First-principles data

Task: estimate the mBJ result for Li2GaInO4 [#20].
Answer: electron band mass 0.51 mₑ

Task: estimate the SevenNet-l3i5 (machine-learned potential) result for a (110) slab of MnAu2 [#139] (9.4-Å-thick slab).
Answer: surface energy per unit area 0.8 J/m2

Task: estimate the hybrid DFT (HSE06) result for In4Se3S [#156] (+1% biaxial strain in the (0001) plane).
Answer: theoretical largest energy gap near the Fermi level 1.034 eV and theoretical HOMO-LUMO gap 1.034 eV

Q: What does HSE06@PBE give for a 2D sheet of W2MoS6 [#8] (2-layer stack)?
A: The theoretical VBM–CBM gap is 1.8 eV.

Task: estimate the PBE+D3(BJ) result for Sb2SeTe2 [#6].
Answer: cell volume per atom 30 Å^3/atom
In experiments on Sb2SeTe2 (R-3m), the volume is 30.32 Å³/atom (302 K, diffraction).

Q: What does DFT-LDA give for the (001) surface of Mn2ZnS3 [Immm] (21.4 Å film) (remark: not the ground state)?
A: The D(E) averaged from about 0.2 eV below to about 0.2 eV above E_F is 0.484 states/eV per atom, the spin polarisation near the Fermi level is -13.69 % and the max. atomic spin moment m_s is 4.521 μB.

Q: What does PET-OMat-S (machine-learned potential) give for a 2D sheet of HfSTe [#156] (1L nanosheet) (remark: doubtful: it includes the strain energy of another functional's geometry)?
A: The enthalpy of formation is -1.2 eV per atom.

Task: estimate the revPBE result for BaSrTi2O6 [#225].
Answer: cell volume per atom 13 Å^3/atom

Task: estimate the DFT (PBE) result for a neutral As vacancy (next to 3 Ga and 1 In) in In2Ga2As3Sb [R3m] (32-atom cell).
Answer: mean radial shift ⟨Δr⟩ of the defect's first neighbours (negative if inward) -0.104 Å and maximum host-atom displacement 0.798 Å

Task: estimate the PET-OMat-S (machine-learned potential) result for the neutral Y vacancy (V_Y) (next to 6 Mg and 6 Y) in MgY2 [#155] (24-atom cell, Y-rich growth conditions).
Answer: energy of formation 1.2 eV

Q: What does DFT (PBE) give for a (001) slab of CePtSi2 [#63] (6.4-Å-thick slab)?
A: The work function Φ is 4.0 eV.

Task: estimate the revPBE result for the neutral O vacancy (V_O) in LiScO2 [#141] (32-atom cell, chemical potentials of the pure elements) (remark: doubtful: it includes the strain energy of another functional's geometry).
Answer: energy of formation 6.6 eV